Computed values

- ReRu [R-3m]: PBEsol+SOC density of states within about 0.2 eV of the Fermi level 0.991 states/eV per atom, mean Fermi velocity 5.488 10⁵ m/s
- corundum-type Ti2O3: SCAN (remark: doubtful: it includes the strain energy of another functional's geometry) formation energy -3.2 eV per atom [experiment: formation enthalpy -1520 kJ/mol (α, 298 K)]
- TiGeO4 [I41md]: LDA (remark: doubtful: the cell and its end members may not have kept one structure) energy of mixing from GeO2 and TiO2 in the P42/mnm structure 44.63 meV/atom
- SnSi2 [P-3m1], (11-20) surface, 8.3 Å film, hydrogen-capped: PBE ionization potential 4.7 eV
- CaAg, (001) film, about 14 Å thick, with Zn for the outermost Ag: PBEsol+D3(BJ) density of states within about 0.2 eV of the Fermi level 0.711 states/eV per atom
- CdI2-type PdTe2(10-10) surface, film thickness 14.2 Å: PBE mean distance to the nearest neighbour 2.685 Å, distance between the film's outermost nuclei 12.90 Å, shortest distance between two atoms 2.677 Å
- Pt3In2 [P63/mmc]: PBE calculated band gap 0.0 eV [experiment: band gap 0 eV (a metal, no gap)]
- ZnO [F-43m]: r2SCAN shear modulus (Hill average) 41.04 GPa, Young's modulus (Hill average) 112.8 GPa, elastic constant C11 176.2 GPa, elastic constant C12 137.0 GPa, elastic constant C44 66.95 GPa, Poisson's ratio (Hill average) 0.375 [experiment: ZnO (P63mc): Young's modulus 123.5 GPa (ceramic, pore-free); ZnO (wurtzite, P63mc): Poisson's ratio 0.35 (Voigt average from measured single-crystal stiffnesses); ZnO (zincite, P63mc): shear modulus 46.3 GPa (single crystal, 298 K, constant electric field)]
- ordered Hf0.5Ti0.5Te2 [P-3m1], neutral antisite Ti on the Te sublattice (next to 3 Hf), 24-atom supercell, elemental reference states: PBE+D3(BJ) formation energy 3.3 eV
- diamond cubic Si: PBE calculated band gap 0.6 eV [experiment: band gap 1.1 eV (crystalline)]
- ordered Si0.5Ge0.5 [P3m1], neutral missing Si atom, 36-atom supercell, Si-rich conditions: MACE-MPA-0 (machine-learned potential) formation energy 2.1 eV
- In2Al2As3Sb [Amm2]: MACE-MPA-0 (machine-learned potential) formation energy -0.3 eV per atom
- graphite (C) [P63/mmc], 2D slab, 2-layer: LAK (remark: doubtful) work function 4.3 eV [experiment: C (graphene, P63/mmc): work function 4.6 eV (monolayer)]
- W2CoPtP2(100) surface [Pmn21], film thickness 5.9 Å: PBEsol work function 5.1 eV
- IrCu [P-6m2], (11-20) surface, 6.6 Å film: PBEsol density of states within about 0.2 eV of the Fermi level 1.259 states/eV per atom
- NaBi [P4/mmm]: PBE density of states within about 0.2 eV of the Fermi level 0.380 states/eV per atom, mean Fermi velocity 10.17 10⁵ m/s
- MoAs2(100) surface [C2/m], film thickness 11.9 Å: PBEsol work function 4.6 eV
- WO3 [P-421m], Mo replacing W, substitution level 1/8: HSE06@PBE calculated widest gap near the Fermi level 2.792 eV, calculated gap between filled and empty levels 2.792 eV [experiment: undoped WO3 (monoclinic): band gap 2.6 eV (approximate value)]
- ordered Zr0.5Ti0.5Ge [Amm2]: PBE (remark: without LO-TO splitting) highest zone-center phonon frequency 266 cm⁻¹
- MoP(10-10) surface [P63/mmc], film thickness 8.3 Å: MACE-MPA-0 (machine-learned potential) surface energy 1.6 J/m²
- MoCo2B4 [Immm]: SevenNet-0 (machine-learned potential) volume 8 Å³ per atom [experiment: volume 8.34 Å³/atom (diffraction)]
- TiSi(010) surface [Cmmm], film thickness 10.3 Å: LDA density of states within about 0.2 eV of the Fermi level 0.728 states/eV per atom
- CaHfO2F2 [R3m]: HSE06@PBE calculated band gap 6.4 eV
- TaVO5(010) surface [P21/m], film thickness 3.7 Å: PBEsol electron affinity 5.1 eV
- ordered Hf0.5Zr0.5C(11-20) surface [R-3m], film thickness 9.8 Å: PBEsol mean distance to the nearest neighbour 2.220 Å, distance between the film's outermost nuclei 8.027 Å, shortest distance between two atoms 2.165 Å
- VMoN2(10-10) surface [P-3m1], film thickness 7.2 Å: LDA (remark: doubtful: it includes the strain energy of another functional's geometry) surface energy 2.6 J/m²
- K2PtH4 [I4/mmm], (100) surface, 5.7 Å film: PBE0@PBE ionization potential 6.2 eV
- Mg3Zn3Al4N8 [C2]: PET-OMAD-S+D3(BJ) (machine-learned potential) bulk modulus 140 GPa
- Li2SiGeO5 [Cc]: WC (remark: doubtful) hole mass (harmonic mean over directions) 3.572 m_e
- L10 NiFe [P4/mmm]: r2SCAN net magnetic moment 1.7 μB per atom [experiment: NiFe (alloy, Fm-3m): saturation moment per atom 1.64 μB (magnetic induction)]
- ordered TiTa0.5Nb0.5Al6 [Pmmm], neutral antisite Ta on the Ti sublattice, supercell of 32 atoms: rSCAN density of states within about 0.4 eV of the Fermi level 0.261 states/eV per atom
- InSb [Cmcm], Sn substituting for In (next to 6 Sb), 1 in 12: PBE substitution energy 0.1 eV